DFT results

YScCTe (P6₃mc, hexagonal) by PET-MAD-S 1.6 (machine-learned potential) (remark: without LO-TO splitting) => top optical phonon 493 cm⁻¹
GaAlInB₂N₅ (Cm, monoclinic), under biaxial strain of -0.8% in the (001) plane by r2SCAN+D3(BJ) => mean electronic relative permittivity 5.476, long-wavelength refractive index (mean over directions) 2.340
barium titanium telluride Ba₃Ti₂Te₆ (I4/mmm, tetragonal) by DFT (r2SCAN) (remark: doubtful: the cell isn't fully relaxed) => density of states within about 0.4 eV of the Fermi level 0.454 states/eV per atom, spin polarisation near the Fermi level 85.38 %, largest spin moment on one atom 0.915 μB
ruthenium silicide RuSi (P2₁/c, monoclinic), constrained to the CoSi lattice by HSE12s => calculated band gap 0.00 eV [measured: unstrained RuSi (P213): band gap 0.26 eV (electrical transport)]
ordered Mg₀.₂₅Zn₀.₇₅O (R3̄m, rhombohedral), at p = 2 GPa by DFT (LDA) => volume 9.1 Å³ per atom
Hf3TaCN3 (Pm-3m) by DFT (LDA) => energy of formation -1.68 eV per atom
sodium lanthanum osmium hydride NaLaOsH₆ (F4̄3m, cubic) by hybrid DFT (HSE06) => bulk modulus 65 GPa
Zn4SSe3 (I-42m) by DFT-PBEsol => static permittivity 10.0
TiSiO₄ (Cmmm, orthorhombic) by PET-OMAD-S (machine-learned potential) (remark: without LO-TO splitting) => top optical phonon 840 cm⁻¹
La-Cu-Al compound LaCuAl₃ (I4mm, tetragonal) by hybrid DFT (HSE06) => lowest optical phonon at the zone centre (negative if imaginary) 109.8 cm⁻¹
VAu3 (Pm-3m) by DFT (r2SCAN) => net moment 0.89 μB per atom
beryllium zinc telluride BeZn₅Te₆ (P3m1, trigonal) by r2SCANh => calculated band gap 2.57 eV
BaTl2S2Se2 (Cccm) by DFT-PBEsol => bulk modulus 29 GPa
Ba-Ag-Sn compound BaAgSn₃ (I4mm, tetragonal) by vdW-DF => density of states within about 0.2 eV of the Fermi level 0.361 states/eV per atom
LaScIn2O6 (R-3), on the lattice of LaAlIn2O6 by DSH => calculated smallest direct gap 6.210 eV
Ti-Rh-Pd compound Ti₃Rh₂Pd (P4/mmm, tetragonal) by vdW-DF-cx => density of states within about 0.2 eV of the Fermi level 1.248 states/eV per atom, spin polarisation near the Fermi level 4.21 %, largest spin moment on one atom 0.283 μB